We ran r²SCAN+rVV10 on CsHoZnSe3 [Cmcm, no. 63] and found that its mean atomic volume is 29 Å³/atom. Experiment gives it a volume of 29.64 Å³/atom (153 K, diffraction).
When Na2GeS3 [P21/c, no. 14] is calculated with r2SCAN meta-GGA, the mean atomic volume is 23 Å³/atom.
We ran r²SCAN+rVV10 on RbHg3Br7 [C2/m, no. 12] and found that its mean atomic volume is 32 Å³/atom.
We ran r²SCAN+U on BaCa2CuF8 [P-1, no. 2] and found that its mean atomic volume is 15 Å³/atom.
We ran r²SCAN+U on Cs3TiF6 [Immm, no. 71] and found that its mean atomic volume is 22 Å³/atom.
We ran r2SCAN meta-GGA on La2Zn5Si [Cmcm] and found that its mean atomic volume is 20 Å³/atom.
When Y2TiIr3Si4 [P-4m2, no. 115] is calculated with r2SCAN meta-GGA, the mean atomic volume is 17 Å³/atom.
When AgAt [F-43m, no. 216] is calculated with r²SCAN+rVV10, the mean atomic volume is 38 Å³/atom.
We ran r2SCAN meta-GGA on Hf6RuBi2 [P-62m, no. 189] and found that its mean atomic volume is 22 Å³/atom.
When rock-salt NdSe is calculated with r²SCAN+rVV10, the mean atomic volume is 26 Å³/atom. As measured, it has a volume of 24.25 Å³/atom (diffraction).
We ran r2SCAN meta-GGA on K3PdH5 [P4/mbm, no. 127] and found that its mean atomic volume is 17 Å³/atom. Experiment gives it a volume of 17.83 Å³/atom (diffraction).
We ran r2SCAN meta-GGA on NbCrMnGa [F-43m] and found that its mean atomic volume is 14 Å³/atom.
We ran r2SCAN meta-GGA on Bi24O33(AsO4)2 [P222, no. 16] and found that its mean atomic volume is 16 Å³/atom.
When Cs2Sr2BiP [P4mm, no. 99] is calculated with r²SCAN+rVV10, the mean atomic volume is 43 Å³/atom.
When ScRh4Ga3 [R-3m, no. 166] is calculated with r2SCAN meta-GGA, the mean atomic volume is 14 Å³/atom.
When CsTlVCl6 [C2, no. 5] is calculated with r²SCAN+U+rVV10, the mean atomic volume is 32 Å³/atom.
We ran r²SCAN+rVV10 on Sr2Bi2Te5 [P-3m1, no. 164] and found that its mean atomic volume is 36 Å³/atom.
We ran r2SCAN meta-GGA on Li2Ba2Pb7(P4O13)2(P2O7)2 [P-1, no. 2] and found that its mean atomic volume is 14 Å³/atom. In the lab, Li2Ba2Pb7(P4O13)2(P2O7)2 (P-1) shows a volume of 13.95 Å³/atom (296 K, diffraction).
We ran r²SCAN+rVV10 on BaLaCu2Sb2 [P-3m1, no. 164] and found that its mean atomic volume is 27 Å³/atom.
We ran r2SCAN meta-GGA on Cr5Al [Cmmm, no. 65] and found that its mean atomic volume is 13 Å³/atom.
When Pd5InBi2 [I4/mmm, no. 139] is calculated with r2SCAN meta-GGA, the mean atomic volume is 19 Å³/atom.
We ran r²SCAN+rVV10 on BaSr2MgO [P4/mmm, no. 123] and found that its mean atomic volume is 31 Å³/atom.
We ran r2SCAN meta-GGA on SrCa2PdPt8 [R-3m, no. 166] and found that its mean atomic volume is 19 Å³/atom.
When Fe4Pd7Pt [P-1] is calculated with r2SCAN meta-GGA, the mean atomic volume is 14 Å³/atom.
We ran r²SCAN+rVV10 on LaAc4S5 [I4/m] and found that its mean atomic volume is 28 Å³/atom.
When SrCaAu2 [P4/mmm, no. 123] is calculated with r2SCAN meta-GGA, the mean atomic volume is 25 Å³/atom.
We ran r²SCAN+rVV10 on ThSbNSe2 [P4/nmm, no. 129] and found that its mean atomic volume is 24 Å³/atom.
When Tl2U3NpO12 [R-3m, no. 166] is calculated with r²SCAN+U, the mean atomic volume is 20 Å³/atom.
We ran r2SCAN meta-GGA on BaNp2F8 [C2/m, no. 12] and found that its mean atomic volume is 16 Å³/atom.
When Rb4AuO [Cmcm, no. 63] is calculated with r²SCAN+rVV10, the mean atomic volume is 41 Å³/atom.
We ran r²SCAN+rVV10 on C36H26Cd2Cl4N8 [P-1] and found that its mean atomic volume is 11 Å³/atom.
We ran r2SCAN meta-GGA on ScNiAu2 [I-4m2, no. 119] and found that its mean atomic volume is 16 Å³/atom.